Co3Al2 (R-3m) by r2SCAN => atomic volume 12.8 Å³/atom
tetragonal Ba1 H1 Mg1 P1 (P4/nmm, tetragonal) by WC => atomic volume 21.4 Å³/atom
W3MoO12 (Pmm2), at 8 GPa by CHGNet 0.3.0 (machine-learned potential) => atomic volume 13.8 Å³/atom
rhombohedral S, (0001) in-plane biaxial strain of +1.5% by PET-OMAD-S+D3(BJ) (machine-learned potential) (remark: doubtful: it relaxed to a cell whose proportions differ from the given one's by over 8%) => atomic volume 20.3 Å³/atom [expt.: unstrained S (R-3): volume 23.56 Å³/atom (183 K, diffraction)]
Na3Mg4Y (P4/mmm) by SevenNet-l3i5 (machine-learned potential) => atomic volume 28.4 Å³/atom
C2N2O (Cmce) by LDA => atomic volume 15.4 Å³/atom
Mg2NiO4 (Cmmm) by PBEsol => atomic volume 10.0 Å³/atom
tetragonal Fe1 Pd5 (P4/mmm, tetragonal) by r2SCAN => atomic volume 14.5 Å³/atom
CoPdNi4 (C2/m), +3% uniaxial strain along [100] by PBEsol => atomic volume 11.3 Å³/atom
L12 VPd<sub>3</sub>, (001) in-plane biaxial strain of -0.5% by PBEsol => atomic volume 14.1 Å³/atom [expt.: unstrained VPd3 (I4/mmm): volume 14.34 Å³/atom (diffraction)]
monoclinic Fe2 Ni3 Pd4 (C2/m, monoclinic) by EAM (force field) => atomic volume 13.0 Å³/atom
orthorhombic Pt1 Sb1 Zr1 (Pnma, orthorhombic) by r2SCAN (remark: doubtful: it relaxed to a cell whose proportions differ from the given one's by over 8%) => atomic volume 20.1 Å³/atom